Simulation summary

Formula	Symmetry	Case	Method	Remark	Calculated band gap E_g [eV]	experimental value
CuPd5S8	F-43m, #216	-	r2SCAN meta-GGA	-	0.0	-
Li2Pb2S3	R-3m, #166	-	HSE06+D3	-	1.5	-
TaVW	P4/nmm, #129	-	r2SCAN meta-GGA	-	0.0	-
MgZn7Sn8As16	I-4, #82	-	HSEsol	-	0.8	-
Sb2Se2S	R-3m, #166	-	vdW-DF3-opt2	-	0.0	Sb2Se2S (alloy, Pnma): band gap 1.25 eV (nanostructure, optical absorption)
Ca2La2MgTi3O12	P1, #1	-	HSE06 hybrid DFT	-	3.8	-
ScAsTe4	Cmc21	no spin	rev-vdW-DF2	-	0.0	-
SnGe7O16	Pmmm	-	HSE06 hybrid DFT	-	3.5	-
TiNb4Mo3	Im-3m	-	r2SCAN meta-GGA	-	0.0	-
LaSi3N5	P212121, #19	-	HSE06 hybrid DFT	-	4.7	optical gap 4.5 eV (as the onset of absorption, at an unstated temperature, by diffuse reflectance)
NdAsO4	I41/amd	-	HSE06 hybrid DFT	4f levels left out	6.1	-
Mo4Cr5	I4/mmm	-	r2SCAN meta-GGA	-	0.0	-
LiAu6Zn2	P42/mnm, #136	-	r2SCAN meta-GGA	-	0.0	-
Ag2HgGeSe3S	Pmn21, #31	-	HSE06 hybrid DFT	-	0.8	-
In6WO12	R-3, #148	-	DD-RSH-CAM with spin-orbit coupling	-	4.6	-
YSc3O6	Ia-3, #206	-	PBE0	-	6.2	-
Mg3TiO2(BO3)2	Pmc21, #26	-	r²SCAN+rVV10	-	2.8	-
Cu2HgSiSe3S	Pmn21, #31	-	HSE06 hybrid DFT	-	1.2	-
12R-lead(II) iodide	R-3m, #166	-	HSE06 hybrid DFT	-	3.0	PbI2 (P-3m1): band gap 2.32 eV (298 K, direct)
orthorhombic perovskite calcium titanium oxide	-	-	r2SCAN meta-GGA	-	2.8	band gap 3.5 eV (approximate value)
SrCa7Zr12O32	Cm, #8	-	HSE06 hybrid DFT	-	5.4	-
Ba2Pd2Ge	Fdd2, #43	-	r²SCAN+rVV10	-	0.0	-
GeBrF	Pnma, #62	-	HSE06 hybrid DFT	-	4.2	-
GeAs2Se4	R-3m, #166	-	HSE06 hybrid DFT	-	0.7	-
ReCu63	Fm-3m, #225	-	r2SCAN meta-GGA	-	0.0	-
Ga8ZrGe3Br32	C2/m, #12	-	HSE06 hybrid DFT	-	1.0	-
Ag2MgO4	I41/a, #88	-	r2SCAN meta-GGA	-	1.4	-
beta-LiAsSe2	-	-	HSE06 hybrid DFT	-	1.1	optical gap 1.06 eV (at an unstated temperature)
iron tetraphosphide	C2221, #20	-	HSE06 hybrid DFT	-	1.9	FeP4 (monoclinic, P21/c): band gap 0.32 eV (300 K, thermal gap, twice the resistivity activation energy, resistivity vs temperature)
Ca4Ta6O19	I23	-	r²SCANh	-	4.2	-
B1 zinc(II) oxide	-	-	HSE06 hybrid DFT	-	2.8	ZnO (phase not stated): band gap 3.37 eV (bulk literature value)
gadolinium vanadate	I41/amd, #141	-	HSE06 hybrid DFT	-	4.5	-